Calculated properties

SrCO3 (R3m) | HSE | computed min. direct gap 6.58 eV
SbOCl (P21/c) | HSE | computed min. direct gap 4.25 eV
rhombohedral Cr2C3N6 (R-3c) | HSE | computed min. direct gap 3.07 eV
trigonal ZnCuSmAs2 (P3m1) | HSE (remark: 4f levels left out) | computed min. direct gap 1.02 eV
rhombohedral AlTlO2 (R32) | HSE | computed min. direct gap 3.80 eV | density 7.29 g/cm³ | decomposition energy ΔE_d (compound minus competing phases) -4 meV/atom
orthorhombic CdRb4SbCl3 (Pmn21) | HSE | computed min. direct gap 1.03 eV | computed SOC-corrected band gap 1.00 eV | density 3.28 g/cm³ | decomposition energy ΔE_d (compound minus competing phases) 29 meV/atom
Zn2GaO2(BO3) (Pbam) | r²SCAN | computed min. direct gap 3.22 eV
trigonal ScLi3As2 (P-3m1) | HSE | computed min. direct gap 1.35 eV
orthorhombic SO2 (Aea2) | HSE | computed min. direct gap 4.87 eV
Li2MoO3(TeO3) (P-3) | HSE | computed min. direct gap 4.69 eV
tetragonal ScNaF4 (I41/a) | r²SCAN | computed min. direct gap 6.85 eV
cubic PtRb2Cl6 (Fm-3m) | HSE | computed min. direct gap 3.16 eV
Ba2LaCl7 (C2/c) | HSE | computed min. direct gap 5.70 eV
orthorhombic CeBaO3 (Imma) | r²SCAN | computed min. direct gap 2.50 eV [experiment: CeBaO3 (Pnma): optical gap 4.1 eV (at an unstated temperature, by optical absorption spectroscopy)]
CsHBr2 (I4/mcm) | PBE0 | computed min. direct gap 6.37 eV | density 3.40 g/cm³
AlTiO3 (R32) | HSE | computed min. direct gap 1.63 eV